{"compound": "Sr2MgGe2O7 melilite", "method": "derived from HSE06, and from the study of doping limits (r²SCAN, against HSE06's band edges)", "energy difference between the n-type and p-type doping limits [eV]": 3.11}
{"compound": "orthopyroxene magnesium metagermanate", "system": "Sb replacing Ge", "method": "the study of a defect (r²SCAN, against HSE06's band edges)", "ΔE_f of the defect at midgap under optimal growth conditions for its formation [eV]": 1.22}
{"compound": "Ga16Mo7SeO48", "space_group": "Fmmm", "method": "r²SCANh", "formation energy [eV/atom]": -1.92}
{"compound": "Ag2HgSiTeSe3", "space_group": "Cm", "system": "neutral Ag vacancy defect, silver-rich environment", "method": "r²SCAN+rVV10", "defect formation enthalpy ΔH_f [eV]": 0.10}
{"compound": "LiHf15Ge16", "space_group": "Cm", "system": "spin polarization neglected", "method": "r2SCAN meta-GGA", "formation energy [eV/atom]": -0.65}
{"compound": "CrTi7S24", "space_group": "Cm", "method": "r²SCAN+rVV10", "mass density [g cm⁻³]": 3.23, "decomposition energy ΔE_d (compound minus competing phases) [meV atom⁻¹]": 25, "crystal binding energy relative to isolated atoms [eV/atom]": 4.56}
{"compound": "V16H", "space_group": "P-4m2", "system": "no spin", "method": "r2SCAN meta-GGA", "V/N [Å3/atom]": 12.7}
{"compound": "Cd4SeS3", "space_group": "Pmn2_1", "system": "interstitial Al atom", "method": "r²SCAN+rVV10", "excess volume of the cell with one added Al atom over the pristine cell [Å^3]": 27.3, "Δμ_tot of the cell upon incorporation of a single Al atom [Bohr magnetons]": 0.00}
{"compound": "LaAu3Al4", "space_group": "P4/mmm", "method": "r2SCAN meta-GGA", "calculated energy band gap [eV]": 0.00}
{"compound": "chromium(III) oxychloride", "space_group": "Pmmn", "method": "r²SCAN+U+rVV10", "bulk elastic modulus [GPa]": 50, "measured": "bulk modulus 29 GPa (orthorhombic FeOCl-type layered ambient phase, single crystal, single-crystal x-ray diffraction in diamond anvil cell)"}
{"compound": "beta-As2Te3", "space_group": "R-3m", "method": "r²SCAN+rVV10", "lowest energy change on exchanging the positions of two dissimilar atoms [eV]": 0.55}
{"compound": "SrAu5Cd", "space_group": "I-4m2", "method": "r2SCAN meta-GGA", "formation energy [eV/atom]": -0.46}